First-principles data

crystal  symmetry  method  cell volume per atom [Å³/atom]  experimental value
D022-TiGa3  -  DFT-r2SCAN  15.4  volume = 15.67 Å³/atom (diffraction)
LaTi2O5F  Pnma  DFT-r2SCAN  12.3  -
RbB2F7  P1  r2SCAN+rVV10  14.4  -
magnesium molybdate  No. 15  r2SCAN+rVV10  11.1  MgMoO4 (C2/m): volume = 13.23 Å³/atom (293 K, diffraction)
K2Na2BaSb2  No. 166  r2SCAN+rVV10  35.2  -
PbInSbSe3  No. 156  r2SCAN+rVV10  27.5  -
1T-tantalum(IV) sulfide  -  optB86b-vdW  19.2  TaS2 (Fmm2): volume = 35.06 Å³/atom (diffraction)
ordered LiMg0.5Cd1.5  No. 65  DFT-r2SCAN  19.0  -
KHf2S4  No. 10  r2SCAN+rVV10  24.6  -
LuCd2InS4  No. 164  DFT-HSE06  25.4  -
MnBe2  P63/mmc  DFT-r2SCAN  9.3  -
TiMoNi6  No. 187  DFT-r2SCAN  11.5  -
Ac2Al2I  No. 166  r2SCAN+rVV10  32.0  -
BaOs2B2  I4/mmm  r2SCAN+rVV10  18.2  -
ilmenite-type lithium metaarsenate  No. 148  DFT-HSE06  9.5  volume = 9.48 Å³/atom (diffraction)
(NO)(ClF2)  No. 11  HSE06+D3  16.3  -
TaWSi  No. 189  DFT-r2SCAN  15.3  -
NbRhGe  No. 62  DFT-r2SCAN  15.4  -
HgVO3  No. 2  r2SCAN+rVV10  14.0  -
Na2MgSn5  No. 122  DFT-r2SCAN  30.2  -
LuYIr2  No. 225  DFT-PBEsol  18.8  -
BeB2P3  No. 44  DFT-r2SCAN  12.7  -
AlSi2O4(PO4)  P1  DFT-r2SCAN  14.2  -
Rb2NaAs  P63/mmc  DFT-r2SCAN  35.9  -
CaZnSi  No. 194  DFT-r2SCAN  21.0  -
TlIBr  No. 119  r2SCAN+rVV10  39.8  -
ZnBeSi2O6  No. 148  r2SCAN+rVV10  12.6  -
YPd2Ga  No. 62  DFT-r2SCAN  18.2  -
NH4BF4  F-43m  r2SCAN+rVV10  9.3  NH4BF4 (Pnma): volume = 9.42 Å³/atom (140 K, diffraction)
Lu2ZrSb2  P4/nmm  r2SCAN+rVV10  25.7  -
SrZnPF  P4/nmm  DFT-HSE06  18.4  volume = 18.31 Å³/atom (diffraction)
ScCuBe4  No. 180  DFT-r2SCAN  11.0  -